Compound & Symmetry & System & observed & Theory & Remark & Result \\
\hline
Au2SnH8 & #2 & under uniaxial strain of -0.8% in the [100] direction & - & r2SCAN+D3(BJ) & - & volume 11 Å³ per atom \\
HfZrTiTe6 & Cm & +2% uniaxial strain along [010] & - & rev-vdW-DF2 & - & density of states within about 0.2 eV of the Fermi level 0.375 states/eV per atom; energy relative to the unstrained cell 2.236 meV/atom; uniaxial stress, positive in tension 1.276 GPa \\
Al10Ga2AsP7Sb4 & #8 & - & - & SCAN & doubtful: it includes the strain energy of another functional's geometry & energy of formation -0.4 eV per atom \\
PbCdMg3SeTe4 & #8 & - & - & HSE & - & theoretical band gap 2.3 eV \\
GaBa2Se & #63 & - & - & mBEEF & doubtful: it includes the strain energy of another functional's geometry & energy of formation -1.3 eV per atom \\
VIrRhCo & Pmmm & at 2 GPa & - & v2-sregTM & - & theoretical band gap 0.0 eV \\
B7NP6 & #119 & - & - & r²SCAN & - & energy of formation -0.4 eV per atom \\
zirconium titanate & #113 & under uniaxial strain of +1% in the [001] direction & unstrained ZrTiO4 (alloy, Pbcn): band gap = 3.65 eV (diffuse reflectance at room temperature) & HSE & - & theoretical smallest direct gap 4.000 eV; hole mass (harmonic mean over directions) 2.070 m_e \\
VW2HfO8 & #21 & lattice parameters set to HfTi2VO8 values & - & HSE & - & net moment 0.1 μB per atom \\
C2H3AgClN & #11 & under 0.5 GPa pressure & - & optB88-vdW & - & hole mass (harmonic mean over directions) 2.085 m_e \\
AlIn3N2Sb2 & #38 & - & - & r²SCAN & - & density of states within about 0.4 eV of the Fermi level 0.239 states/eV per atom \\
Ni3Ba & #166 & under biaxial strain of -1.5% in the (0001) plane & - & r²SCAN & - & volume 19 Å³ per atom \\
Bi2AsSeCl & I-4m2 & at 2 GPa & - & r²SCAN & - & lattice constant a 4.538 Å; lattice constant c 13.09 Å; density 7.485 g/cm³; mean distance to the nearest neighbour 2.971 Å; shortest distance from Se to its first shell of neighbours 3.586 Å; longest distance from Se to its first shell of neighbours 3.981 Å \\
C14H20AgF12N2O2 & #13 & - & - & r2SCAN+D3(BJ) & - & energy of formation -0.7 eV per atom \\
Al6Co5 & #71 & - & - & PET-OMat-S (machine-learned potential) & - & energy of formation -0.5 eV per atom \\
HfLaP2 & #166 & - & - & PET-MAD-S 1.6 (machine-learned potential) & - & energy of formation -1.6 eV per atom \\
rock-salt zinc monoxide & - & under uniaxial strain of -0.5% in the [111] direction & unstrained ZnO (wurtzite, P63mc): electron mass = 0.27 m_e & HSEsol & - & mean electron mass 0.22 electron masses \\
Fe4LaCaSi4 & #123 & - & - & SevenNet-0 (machine-learned potential) & - & volume 16 Å³ per atom \\
Hg2Cd3Se5 & #44 & - & - & GGA-PBEsol & - & energy of formation -0.4 eV per atom \\
tetragonal bismuth iron oxide & - & uniaxial strain ∥ [100]: +3%, transverse dimensions constant & BiFeO3 (perovskite): saturation moment per atom = 0.01 μB (in a saturating field, 5 K, weak ferromagnetism of canted antiferromagnet, epitaxial film, SQUID magnetometry) & SCAN & - & net moment 0.0 μB per atom \\
Au2UB2C & #139 & - & - & PBEsol+SOC & - & net moment 0.0 μB per atom \\
zinc tin trioxide & #167 & - & - & HSE06+BSE & - & refractive index at 589 nm with excitons 2.135 \\
Fe2SrBaO6 & #123 & +6.75% shear deformation between [001] and [100] & - & OFR2 & - & net moment 0.7 μB per atom \\
TaZrSr2O6 & #225 & uniaxial strain ∥ [110]: -1.5%, transverse dimensions constant & - & r²SCAN & - & mean distance to the nearest neighbour 2.170 Å; shortest distance from Ta to its first shell of neighbours 1.987 Å; longest distance from Ta to its first shell of neighbours 2.000 Å \\
InLaRb2O4 & #10 & - & - & GGA-PBEsol & - & volume 17 Å³ per atom \\
In6S2Te7 & C2/m & - & - & PET-MAD-S 1.6 (machine-learned potential) & - & energy of formation -0.5 eV per atom \\
CaOF & #12 & - & - & mBEEF & - & mean electron mass 1.42 electron masses \\
CdZn5SSe5 & P3m1 & - & - & r²SCAN & - & theoretical smallest direct gap 1.783 eV \\
WMoTi2Pt2S12 & #5 & lattice parameters set to Pt2Sn2MoWS12 values & - & HSE & - & largest spin moment on one atom 2.228 μB \\
NaLi3Au4Br8 & R-3m & -1.2% biaxial strain in the (0001) plane & - & vdW-DF2 & - & theoretical smallest direct gap 2.184 eV \\
NiCoFe & #62 & - & - & PET-OMat-S (machine-learned potential) & - & volume 11 Å³ per atom \\
MnAl & Pm-3m & +2.4% biaxial strain in the (001) plane, other dimensions held & - & r²SCAN & doubtful & energy relative to the unstrained cell 10.15 meV/atom; mean in-plane stress, positive in tension 4.370 GPa \\